According to PET-OMat-S (machine-learned potential), ZnHgCd2S4 in P3m1, no. 156 (P3m1 atomic arrangement with 20% mixed pairs) has a mean atomic volume of 25 A^3/atom. At the DFT (r2SCAN) level, Sn5Se2Te3 in R-3m, no. 166 shows a mean atomic volume of 30 A^3/atom. According to MACE-MPA-0 (machine-learned potential), Cr3VB3C in Amm2, no. 38 (-0.8% (001) biaxial strain) has a mean atomic volume of 8 A^3/atom. At the DFT (PBE) level, Sn2Ag3Ni3 in Pmm2, no. 25 shows a mean atomic volume of 16 A^3/atom. At the r2SCAN+D3(BJ) level, ReNb3S4Se4 in P3m1, no. 156 (+2% (0001) biaxial strain) shows a mean atomic volume of 21 A^3/atom. According to DFT (PBE), IrPdPt2Si4 in Pm, no. 6 has a mean atomic volume of 15 A^3/atom. According to DFT (PBE), Ti2ScKO6 in Amm2, no. 38 has a mean atomic volume of 12 A^3/atom. According to DFT (PBEsol), Hf6CN3 in Pm, no. 6 (+1.5% (100) biaxial strain) has a mean atomic volume of 14 A^3/atom. According to GFN1-xTB (tight binding), Ge5Sn3 in P3m1, no. 156 (-2% (11-20) biaxial strain) has a mean atomic volume of 27 A^3/atom. At the RPBE level, Ru2YSi2 in I4/mmm, no. 139 shows a mean atomic volume of 17 A^3/atom. At the MACE-MPA-0 (machine-learned potential) level, KLuS2 in R-3m (at 0.5 GPa) shows a mean atomic volume of 25 A^3/atom. As measured, KLuS2 (R-3m) at ambient pressure has a volume of 24.61 Å³/atom (301 K, diffraction). According to DFT (PBEsol), Al4W in Cm, no. 8 (+0.5% [001] uniaxial strain) has a mean atomic volume of 16 A^3/atom. At the r2SCAN+D3(BJ) level, tin(IV) fluoride in I4/mmm, no. 139 (external pressure of 2 GPa) shows a mean atomic volume of 12 A^3/atom. When SnF4 (I4/mmm) at ambient pressure is measured, the volume is 13.01 Å³/atom (diffraction). According to PET-OMAD-S (machine-learned potential), YScInN3 in C2/m (C2/m order with 71% unlike pairs) has a mean atomic volume of 13 A^3/atom. According to SevenNet-l3i5 (machine-learned potential), TiMo3 in Cmmm has a mean atomic volume of 16 A^3/atom. At the WC level, Hf2CAl in Imm2, no. 44 shows a mean atomic volume of 15 A^3/atom. At the SevenNet-l3i5 (machine-learned potential) level, NbV2TiO8 in Pmmm, no. 47 shows a mean atomic volume of 11 A^3/atom. At the DFT (PBEsol) level, AlB3N2P2 in R3m, no. 160 (external pressure of 9 GPa) shows a mean atomic volume of 10 A^3/atom. According to DFT (PBE), SnCu2Au in Amm2, no. 38 (-1% (001) biaxial strain) has a mean atomic volume of 17 A^3/atom. According to DFT-LDA, GaAlSb2 in P-4m2 has a mean atomic volume of 28 A^3/atom. At the DFT (PBE) level, Pb2LiRbCl6 in P4/mmm, no. 123 (external pressure of 3 GPa) shows a mean atomic volume of 33 A^3/atom. At the DFT (PBE) level, tin selenide in P63/mmc, no. 194 shows a mean atomic volume of 28 A^3/atom. Measurements on SnSe (Fm-3m) find a volume of 27.27 Å³/atom (diffraction). At the PBE+D3 level, Ga5P4As in I-4, no. 82 shows a mean atomic volume of 21 A^3/atom. At the DFT (PBEsol) level, Ruddlesden–Popper Ti3La2Li2O10 (-1% (110) biaxial strain) shows a mean atomic volume of 11 A^3/atom.